LaCrO3 (R-3c) by CHGNet 0.3.0 (machine-learned potential) => atomic volume 12.3 Å^3/atom [lab value: volume = 11.79 Å³/atom (diffraction)]
YCuS2 (P3m1) by r2SCAN => calculated band gap Eg 1.58 eV
Nb2CoIrSi2 (P-4m2) by SevenNet-0 (machine-learned potential) => E_form -0.49 eV per atom
Co6BGa2 (P-62m) by r2SCAN (remark: doubtful) => E_form -0.09 eV per atom
PbMn2F6 (P-31m) by PBEsol (remark: doubtful) => harmonic mean of the directional hole effective masses 2.809 m_0
Nb2WCo5 (Imm2) by MACE-MPA-0 (machine-learned potential) => E_form -0.03 eV per atom
AlB2N3 (P63mc) by HSE06 => strong-absorption onset (α = 10 μm⁻¹) 6.981 eV, R at 589 nm 12.36 %, 589 nm refractive index 2.085, k (589 nm) 0.000, 193 nm refractive index 2.493, k (193 nm) 0.000
Al2SeSCl2 (Pm) by rev-vdW-DF2 => k (193 nm) 1.497
Li2MgCl4 (Cmmm) by PBEsol+D3(BJ) => calculated band gap Eg 5.75 eV
MoW3Te8 (Imm2), -2% (010) biaxial strain by PBE0 => calculated band gap Eg 1.80 eV
Rh4Pt6Ni2CuAu3 (P1) by PBEsol (remark: doubtful) => net magnetic moment μ 0.17 μB per atom
TiAl3-type Pd3In (I4/mmm) by r2SCAN => a-axis lattice constant 4.121 Å, c-axis length 7.530 Å, density 11.27 g cm⁻³, avg. NN distance rNN 2.791 Å [lab value: a = 4.1, c = 7.476 Å]
MgMnCu4Al2 (P4/mmm) by PBEsol (remark: not the ground state) => E_form -0.13 eV per atom
Mo4Co3Ir (Pmm2), 4 GPa by PBEsol => calculated band gap Eg 0.00 eV
Fe3Co4Mn3 (P3m1) by HSEsol => calculated band gap Eg 0.00 eV
Mn4Fe2GeSi (P-4m2) by MACE-MPA-0 (machine-learned potential) => lowest optical-branch frequency at the BZ center (negative for an imaginary mode) 79.38 cm⁻¹
FrAgSnCl2F4 (C2), +1.6% biaxial strain in the (001) plane, other dimensions held by r2SCAN+rVV10 => calculated band gap Eg 2.99 eV
VPd3 (P63/mmc), -0.75% (0001) biaxial strain by SevenNet-0 (machine-learned potential) => atomic volume 14.7 Å^3/atom [lab value: unstrained VPd3 (I4/mmm): volume = 14.34 Å³/atom (diffraction)]
La2CI2 (P-3m1) by HSE06+D3(BJ) => effective mass of electrons 0.48 m_0
LiAg2MoO3F3 (R3), cell parameters taken from Na2LiMoO3F3 by PBEsol+DMFT => long-time d-shell moment in the paramagnet (maximum over sites) 0.047 μ_B, max. d-shell μ_inst 1.546 μ_B
Al2PSb (I-42d), -1.6% uniaxial strain along [100] by r2SCAN => atomic volume 24.4 Å^3/atom
anatase HfO2 (I41/amd) by HSE06 => calculated smallest direct gap 6.388 eV [lab value: HfO2 (phase not stated): smallest direct gap = 5.9 eV]
TiPtSi (P-62m) by PET-OMat-S (machine-learned potential) => bulk modulus B0 183 GPa
Ti2TaMoCu2 (P4mm) by BLYP => E_form -0.16 eV per atom
Pd7Cd (Fm-3m), -1.2% biaxial strain in the (110) plane by HSE06 => D(E) averaged from about 0.2 eV below to about 0.2 eV above EF 1.071 states/eV per atom, energy relative to the unstrained structure 2.915 meV/atom, average in-plane stress (tensile positive) -2.544 GPa
PbClI (P4/nmm) by r2SCAN-L (remark: doubtful: it includes the strain energy of another functional's geometry) => E_form -1.13 eV per atom
Zr2N2Te (Immm) by SOGGA11 => harmonic mean of the directional hole effective masses 0.636 m_0, Hill-averaged shear modulus GH 40.79 GPa, aggregate Young's modulus Y (VRH) 109.2 GPa, median photon energy of the optical transitions 4.020 eV, Hill-averaged Poisson ratio 0.339
SmYCo (Immm) by PBEsol+DMFT => long-time d-shell moment in the paramagnet (maximum over sites) 0.150 μ_B, max. d-shell μ_inst 1.424 μ_B, ratio of the quasiparticle effective mass to the band mass 1.146
CsTaCl6 (F-43m) by HSE06 => Hill-averaged Poisson ratio 0.354, polycrystalline longitudinal elastic wave velocity vl 1.459 km/s, polycrystalline transverse sound velocity 0.694 km/s, Debye temperature ΘD from the average sound velocity 69.52 K
CaPb3 (Pm-3m) by PET-OMAD-S (machine-learned potential) => atomic volume 28.7 Å^3/atom [lab value: volume = 29.25 Å³/atom (diffraction)]
alpha-As by LDA (remark: doubtful: the k-mesh, or the interpolation on it, may be too coarse) => D(E) averaged from about 0.2 eV below to about 0.2 eV above EF 0.112 states/eV per atom
NbAg8 (I4/mmm) by vdW-DF-cx (remark: doubtful: it includes the strain energy of another functional's geometry) => E_form 0.21 eV per atom